{"formula": "Sn2SeCl2", "sg": "P-3m1", "xc": "r2SCAN+rVV10", "m*_DOS,e [mₑ]": 0.77, "smallest principal value of the conduction-band effective mass tensor [mₑ]": 0.25, "heaviest principal electron mass [mₑ]": 22.56, "splitting between the lowest and next conduction bands at the conduction band minimum [eV]": 1.42, "hole DOS mass [mₑ]": 0.68, "hole effective mass in the lightest direction [mₑ]": 0.61}
{"formula": "TiNbRe2", "sg": "Fm-3m", "xc": "DFT (r2SCAN)", "heat of formation [eV per atom]": -0.44}
{"formula": "elpasolite Cs2NaScF6", "xc": "DFT (r2SCAN)", "static relative permittivity": 7.0}
{"formula": "RbSrCl3", "sg": "Pnma", "xc": "r2SCAN+rVV10", "volume per atom [Å3/atom]": 32.6}
{"formula": "NaCu2Zn2As3", "sg": "R-3m", "xc": "the learned potential PET-MAD, at its own relaxed structure and not DFT's", "volume after relaxation with a machine learning potential [Å3/atom]": 18.56, "formation energy ΔEf with structures relaxed and evaluated by a machine-learned interatomic potential [eV per atom]": -0.167, "energy relative to competing phases from a machine-learning potential at its own optimized geometries [meV per atom]": 122}
{"formula": "FeCuAl3", "sg": "P3m1", "xc": "DFT (r2SCAN)", "flat-surface solar absorptance [%]": 47, "visible light transmittance of a film 200 nm thick [%]": 0.0, "R(633 nm) [%]": 42, "localized surface plasmon resonance quality factor −ε1/ε2 at 633 nm": 0.00, "reflectivity difference ΔR between polarisations at λ = 633 nm [points]": 0}
{"formula": "YAu2Zn", "sg": "Fm-3m", "xc": "DFT (r2SCAN)", "volume per atom [Å3/atom]": 19.5}
{"formula": "V2RhAl2", "sg": "I4/mmm", "xc": "r2SCAN, from the Fermi surface", "direction-averaged plasma frequency [eV]": 3.95}
{"formula": "MgZnMo3O8", "sg": "P63mc", "xc": "DFT (r2SCAN)", "volume per atom [Å3/atom]": 10.9}
{"formula": "ScMnB2", "sg": "Pnma", "case": "spin-unpolarized", "xc": "DFT (r2SCAN)", "D_calc [g/cc]": 4.96, "crystal binding energy relative to isolated atoms [eV per atom]": 5.48, "density of states at the Fermi level [per eV per atom]": 0.123}
{"formula": "silver chloride (AgCl)", "sg": "P63/mmc", "xc": "r2SCAN+rVV10", "heat of formation [eV per atom]": -0.66, "measured": "AgCl (Fm-3m): formation enthalpy -127 kJ/mol (298 K)"}
{"formula": "NHF6", "sg": "P3m1", "xc": "hybrid DFT (HSE06)", "calculated band gap Eg [eV]": 5.17}
{"formula": "CaGeN2", "sg": "I-42d", "xc": "r2SCAN, Reuss's bound at 300 K", "BR (300 K, r2SCAN) [GPa]": 106.1}
{"formula": "ScAl2", "sg": "P63/mmc", "case": "wavelength: 231, thickness: 10", "xc": "DFT (r2SCAN)", "C* value in CIELAB colour space": 3, "flat-surface solar absorptance [%]": 40, "visible light transmittance of a film 10 nm thick [%]": 18, "photon-energy span of the hyperbolic band [eV]": 0.00, "reflectivity difference ΔR between polarisations at λ = 231 nm [points]": 2}
{"formula": "Ca5Tl4F2", "sg": "I4/mmm", "xc": "r2SCAN+rVV10", "D_calc [g/cc]": 6.59, "decomposition energy ΔEd (compound minus competing phases) [meV per atom]": 24, "crystal binding energy relative to isolated atoms [eV per atom]": 3.56, "density of states at the Fermi level [per eV per atom]": 0.33}
{"formula": "Na2AuC6", "sg": "P-3m1", "case": "wavelength: 633, thickness: 10", "xc": "PBE, for the best-conducting or the mean polarisation", "lowest plasmon resonance energy (max-conductivity or avg. polarization) [eV]": 1.85}
{"formula": "Al4CrO5(OH)5", "sg": "Cm", "xc": "DFT (r2SCAN)", "calculated band gap Eg [eV]": 3.83}
{"formula": "CaLaBe2Si2", "sg": "P-3m1", "xc": "DFT (r2SCAN)", "D_calc [g/cc]": 3.54, "decomposition energy ΔEd (compound minus competing phases) [meV per atom]": 35, "crystal binding energy relative to isolated atoms [eV per atom]": 4.33, "density of states at the Fermi level [per eV per atom]": 0.28}
{"formula": "Zn4TeS3", "sg": "P-43m", "xc": "DFT (r2SCAN)", "volume per atom [Å3/atom]": 21.7}
{"formula": "TiRuRhIn", "sg": "P4/mmm", "xc": "DFT (r2SCAN)", "volume per atom [Å3/atom]": 15.4}
{"formula": "Bi2MgPtO6", "sg": "P21/c", "case": "temperature: 300", "xc": "Boltzmann equation in PET-MAD, on a structure that the potential relaxed and DFT didn't", "direction-averaged lattice thermal conductivity at room temperature from the phonon BTE with a machine-learning interatomic potential [W m-1 K-1]": 3.27, "BTE-calculated κ_latt in the direction of easiest heat flow at room temperature (ML interatomic potential) [W m-1 K-1]": 3.85, "lattice contribution to the thermal conductivity at room temperature, minimized over direction (Boltzmann equation, ML interatomic potential) [W m-1 K-1]": 2.77, "max-to-min anisotropy ratio of the phonon thermal conductivity at room temperature from BTE calculations with a machine-learned force field": 1.39, "directionally averaged lattice thermal conductivity κL of the isotopically pure crystal at room temperature from the phonon BTE with an ML potential [W m-1 K-1]": 3.27, "MLIP-BTE average phonon linewidth normalized by frequency at room temperature [%]": 3.6}
{"formula": "Sr8Al12O21Te2", "sg": "Cm", "xc": "an independent-particle absorption spectrum (r2SCAN, shifted to HSE06's gap)", "birefringence (λ = 589 nm)": 0.058, "refractive index n (λ = 589 nm)": 1.88, "calculated energy of the absorption threshold above the fundamental gap [eV]": 0.01}
{"formula": "Li7Ba2Au", "sg": "R3m", "xc": "r2SCAN+rVV10", "volume per atom [Å3/atom]": 28.5}
{"formula": "Ca8Si17O36F12", "sg": "P2", "xc": "DFT (r2SCAN)", "D_calc [g/cc]": 2.83, "crystal binding energy relative to isolated atoms [eV per atom]": 6.19}
{"formula": "austinite (calcium zinc arsenate hydroxide)", "xc": "r2SCAN+rVV10", "net magnetic moment μ [μB/atom]": 0.00}
{"formula": "barium tetrafluoroborate (Ba(BF4)2)", "sg": "C2/m", "xc": "r2SCAN, of the electrons alone, at long wavelengths", "n_max − n_min": 0.016, "n": 1.427}
{"formula": "Dy5ZrS8", "sg": "Immm", "case": "wavelength: 555, thickness: 200", "xc": "DFT-PBEsol", "reflectivity difference ΔR between polarisations at λ = 555 nm [points]": 4}
{"formula": "Li(NH3)I", "sg": "Cmc21", "xc": "hybrid DFT (HSE06)", "calculated minimum direct band gap [eV]": 5.15}
{"formula": "layered LiCoO2", "sg": "R-3m", "xc": "r2SCAN+U", "heat of formation [eV per atom]": -1.70, "measured": "formation enthalpy -679.6 kJ/mol (powder, 300 K)"}
{"formula": "lithium iron(III) oxide (LiFeO2)", "sg": "Fd-3m", "xc": "r2SCAN+U", "me* [mₑ]": 1.25}
{"formula": "1T-HfS2", "sg": "P-3m1", "case": "temperature: 300", "xc": "Boltzmann equation in PET-MAD (on a structure that the potential relaxed and DFT didn't)", "direction-averaged lattice thermal conductivity at room temperature from the phonon BTE with a machine-learning interatomic potential [W m-1 K-1]": 11.20, "BTE-calculated κ_latt in the direction of easiest heat flow at room temperature (ML interatomic potential) [W m-1 K-1]": 16.40, "lattice contribution to the thermal conductivity at room temperature, minimized over direction (Boltzmann equation, ML interatomic potential) [W m-1 K-1]": 0.80, "max-to-min anisotropy ratio of the phonon thermal conductivity at room temperature from BTE calculations with a machine-learned force field": 21.60, "directionally averaged lattice thermal conductivity κL of the isotopically pure crystal at room temperature from the phonon BTE with an ML potential [W m-1 K-1]": 11.30, "MLIP-BTE average phonon linewidth normalized by frequency at room temperature [%]": 2.4}
{"formula": "Ac3O4Br", "sg": "Cm", "xc": "hybrid DFT (HSE06)", "calculated band gap Eg [eV]": 4.25}